Formula; Symmetry; System; experiment; Theory; Remark; Result
NbTaO5; Pm, No. 6; +3% uniaxial strain along [001]; -; vdW-DF-cx; -; electron effective mass 0.79 m₀
TiBaTe2H2; Pmm2, No. 25; -; -; PBE; doubtful: the gap is so narrow that the bands may be inverted; directionally averaged hole effective mass (harmonic mean) 0.308 m₀
ScTaO4; P-4m2; -; -; PBEsol; -; cell volume per atom 10.4 Å³ per atom
SnPbSTe; R3m, No. 160; -; -; PET-OMat-S (machine-learned potential); -; cell volume per atom 30.0 Å³ per atom
gallium antimonide; I-4m2, No. 119; -0.75% uniaxial strain along [110]; GaSb (F-43m): highest zone-centre phonon 226 cm⁻¹ (by Raman scattering, on a bulk sample); PET-MAD-S 1.6 (machine-learned potential); without LO-TO splitting; highest phonon wavenumber at q = 0 (without LO–TO splitting) 146 1/cm
In4P3As; Cm; -; -; PBEsol; -; softest optical mode frequency at q = 0 (negative if unstable) 46.82 1/cm
BaCa2PAs; P4mm; +1.6% biaxial strain in the (100) plane; -; r2SCAN; -; calculated E_g^dir 2.111 eV
MoNbTaP3; P3m1, No. 156; -; -; PET-OMat-S (machine-learned potential); -; bulk elastic modulus 195 GPa
SnSi2O6; C2; -; -; GW (G₀W₀@PBE); -; calculated E_g 6.08 eV
Bi2Au3; P-3m1, No. 164; -; -; PBE; -; DOS near E_F (about ±0.2 eV) 0.483 states/eV per atom
cubic perovskite CsCdF3; Pm-3m; +2% biaxial strain in the (001) plane; -; PBEsol; -; cell volume per atom 18.2 Å³ per atom
Ga3Sb2P5; R3m, No. 160; -; -; PBEsol; -; calculated E_g 0.17 eV
Ni; Fm-3m; -; saturation moment per atom 0.606 μB (fcc, 0 K); PBEsol; -; net magnetization 0.63 μB/atom
ordered ReSSe0.5Te0.5; P3m1, No. 156; -; -; PBE+D3(BJ); -; formation energy -0.17 eV/atom
ZnGeCSe; I212121; -; -; WC; -; cell volume per atom 16.9 Å³ per atom
GeSb2SeTe3; R3m, No. 160; +0.8% biaxial strain in the (0001) plane; -; rev-vdW-DF2; -; "cell parameter a 4.264 Å; unit-cell parameter c 38.77 Å; ρ 6.348 g/cm^3; mean nearest-neighbor separation 2.958 Å; minimum first-shell coordination distance d_min of Se 2.869 Å; distance from Se to its farthest first-shell neighbor 2.869 Å"
ordered Cd0.25Zn0.75S; Pm, No. 6; -; -; PBEsol; -; cell volume per atom 20.6 Å³ per atom
ordered Mg0.5Cd0.5S; R3m, No. 160; +3% biaxial strain in the (10-10) plane; -; MACE-MPA-0 (machine-learned potential); -; "strain-induced change in total energy 10.14 meV/atom; ⟨σ_∥⟩ (tension positive) 2.205 GPa"
Bi2Te3-type indium(III) telluride; -; +2.4% biaxial strain in the (0001) plane, other dimensions held; unstrained In2Te3 (high-temperature, sphalerite, F-43m): band gap 1.04 eV (298 K); r²SCAN+D3(BJ); -; calculated E_g 0.00 eV
CuNa2Ge2O6; P2_1/c, No. 14; -; -; PBE+U+D3(BJ); -; largest single-site spin moment (m_max) 0.659 μ_B
Zn3Eu2Ge; Pmc2_1, No. 26; -; -; PBE+U; -; largest single-site spin moment (m_max) 6.740 μ_B
cristobalite-type BPO4; I-4; -; volume 10.38 Å³/atom (diffraction); rSCAN; -; cell volume per atom 10.5 Å³ per atom
WTa2N3; P-6, No. 174; -0.75% uniaxial strain along [0001]; -; PBE; -; "DOS near E_F (about ±0.2 eV) 0.382 states/eV per atom; strain-induced change in total energy 0.972 meV/atom; longitudinal stress in uniaxial tension (+) or compression (−) -3.657 GPa"
AlGa2YO6; R3, No. 146; -; -; PBEsol; -; formation energy -2.62 eV/atom